HSE06 run on ReIr5 [Cmmm], +1.5% biaxial strain in the (001) plane (remark: without LO-TO splitting) finished: highest Γ-point phonon frequency = 209 cm⁻¹
r²SCAN run on Sc3GaAlN5 [R3m], +1.5% uniaxial strain along [0001] (remark: without LO-TO splitting) finished: highest Γ-point phonon frequency = 766 cm⁻¹
HSE06 run on Ti2Ru3P2 [R3m] (remark: without LO-TO splitting) finished: highest Γ-point phonon frequency = 346 cm⁻¹
r²SCAN run on Na2HgBr2I2 [P1], on the lattice of Ag2HgBr2I2 (remark: without LO-TO splitting) finished: highest Γ-point phonon frequency = 194 cm⁻¹
r²SCAN run on Li2TlPO4 [I-42m] (remark: without LO-TO splitting) finished: highest Γ-point phonon frequency = 983 cm⁻¹
PET-OMat-S (machine-learned potential) run on ZnHfN2 [I-42d] (remark: without LO-TO splitting) finished: highest Γ-point phonon frequency = 733 cm⁻¹
HSE06 run on Pb2Si3C4Ge [I-4m2] (remark: without LO-TO splitting) finished: highest Γ-point phonon frequency = 699 cm⁻¹
r²SCAN run on InGaAl2P4 [P-42m], +1.6% uniaxial strain along [001] (remark: without LO-TO splitting) finished: highest Γ-point phonon frequency = 421 cm⁻¹
r²SCAN run on V4MoAl [P4/mmm], at 6 GPa (remark: without LO-TO splitting) finished: highest Γ-point phonon frequency = 368 cm⁻¹
r2SCAN+D3(BJ) run on Zr2SiAsTe2 [P-4m2], on the lattice of Zr2GeAsTe2 (remark: without LO-TO splitting) finished: highest Γ-point phonon frequency = 322 cm⁻¹
optB88-vdW run on γ-TiAl [P4/mmm], -2% uniaxial strain along [001] (remark: without LO-TO splitting) finished: highest Γ-point phonon frequency = 304 cm⁻¹
PET-OMAD-S+D3(BJ) (machine-learned potential) run on Sn2PtS3Se3 [P3m1], at 2 GPa (remark: doubtful: it relaxed to a cell whose proportions differ from the given one's by over 8%; without LO-TO splitting) finished: highest Γ-point phonon frequency = 324 cm⁻¹
PET-OMat-S (machine-learned potential) run on MnAl5 [P-62m], +1.5% biaxial strain in the (0001) plane (remark: without LO-TO splitting) finished: highest Γ-point phonon frequency = 400 cm⁻¹
PBEsol run on ScAgO [P4/nmm], on the lattice of LuAgO (remark: without LO-TO splitting) finished: highest Γ-point phonon frequency = 523 cm⁻¹
SevenNet-0 (machine-learned potential) run on MoPdNi2Ge2 [P4mm] (remark: without LO-TO splitting) finished: highest Γ-point phonon frequency = 250 cm⁻¹
r²SCAN run on Cr2FeAl [Pmmm], -2.4% biaxial strain in the (001) plane (remark: without LO-TO splitting) finished: highest Γ-point phonon frequency = 417 cm⁻¹
HSE06 run on Cu4S3O [I-42m] (remark: without LO-TO splitting) finished: highest Γ-point phonon frequency = 397 cm⁻¹
SevenNet-l3i5 (machine-learned potential) run on Pb5SnS4Se2 [P-3m1], +2.4% biaxial strain in the (11-20) plane (remark: without LO-TO splitting) finished: highest Γ-point phonon frequency = 231 cm⁻¹
r²SCAN run on CrB [Pnma] (remark: without LO-TO splitting) finished: highest Γ-point phonon frequency = 829 cm⁻¹
HISS run on TiS2 [P42/mnm], at 2 GPa (remark: without LO-TO splitting) finished: highest Γ-point phonon frequency = 439 cm⁻¹
LDA run on Mg2ZnIn [Cmmm] (remark: without LO-TO splitting) finished: highest Γ-point phonon frequency = 315 cm⁻¹
PBEsol run on Lu2Se3 [R-3c] (remark: without LO-TO splitting) finished: highest Γ-point phonon frequency = 200 cm⁻¹
r²SCAN run on Ba2CuNiGe6 [Amm2], at 2 GPa (remark: without LO-TO splitting) finished: highest Γ-point phonon frequency = 218 cm⁻¹
PBEsol run on V4Si3Ge [R3] (remark: without LO-TO splitting) finished: highest Γ-point phonon frequency = 462 cm⁻¹
PBEsol run on WGaAl2 [I4/mmm] (remark: without LO-TO splitting) finished: highest Γ-point phonon frequency = 378 cm⁻¹
PBEsol run on Ba3Hf2O7 [I4/mmm] (remark: without LO-TO splitting) finished: highest Γ-point phonon frequency = 673 cm⁻¹
HSE06 run on ScTi2InC [P4/mmm] (remark: without LO-TO splitting) finished: highest Γ-point phonon frequency = 640 cm⁻¹
rVV10 run on GeSe [I4/m] (remark: without LO-TO splitting) finished: highest Γ-point phonon frequency = 229 cm⁻¹; vs observed: GeSe (gamma, hexagonal layered, P63mc): highest zone-centre phonon 269 cm⁻¹ (Raman spectroscopy)
r²SCAN run on Rb2ZnGeSe4 [I-42m], -2% biaxial strain in the (100) plane (remark: without LO-TO splitting) finished: highest Γ-point phonon frequency = 287 cm⁻¹
PBEsol run on Mg3ZnO4 [Cmmm] (remark: without LO-TO splitting) finished: highest Γ-point phonon frequency = 557 cm⁻¹
PBEsol run on Hf3In [Pm-3n] (remark: without LO-TO splitting) finished: highest Γ-point phonon frequency = 209 cm⁻¹
r²SCAN run on Hg4SSe3 [R3m], on the lattice of Cd4SSe3 (remark: without LO-TO splitting) finished: highest Γ-point phonon frequency = 253 cm⁻¹